Band gap, by material and method

θ-Al2O3 (C2/m): calculated: DFT (PBEsol) 4.54 eV; GW (G0W0 from PBE) 7.21 eV; DFT (PBE) 4.46 eV | lab: 7.4 eV (θ)
ZrOsAs (P-62m): calculated: hybrid DFT (HSE06) 0.00 eV; DFT (r2SCAN) 0.00 eV; DFT (PBEsol) 0.00 eV | lab: 0 eV (C22 (Fe2P type), a metal, no gap)
YbFe4Sb12 (Im-3): calculated: DFT (r2SCAN) 0.00 eV | lab: 0 eV (filled skutterudite, a metal, no gap)
CaNi3 (R-3m): calculated: DFT (PBE) 0.00 eV; DFT (PBEsol) 0.00 eV; DFT (LDA) 0.00 eV | lab: 0 eV (a metal, no gap)
Bi2Fe4O9 (Pbam): calculated: DFT (PBE) 0.72 eV; DFT (PBEsol) 0.51 eV; PBE0 4.36 eV | lab: 2.1 eV (approximate value); 2.13 eV (optical gap, mullite-type, powder, direct transition, calcined above 873 K, diffuse reflectance)
KZn2(BO3)Cl2 (R32): calculated: PBE0 6.28 eV; DFT (LDA) 3.77 eV; DFT (r2SCAN) 4.35 eV | lab: 6.42 eV (optical gap, UV absorption edge); 6.39 eV (optical gap, UV absorption)
3R-TaSe2 (R3m): calculated: DFT (r2SCAN) 0.00 eV; rev-vdW-DF2 0.00 eV; DFT (PBEsol) 0.00 eV | lab: 0 eV (a metal, no gap)
U6Ni (I4/mcm): calculated: DFT (r2SCAN) 0.00 eV; DFT (PBE) 0.00 eV | lab: 0 eV (a metal, no gap)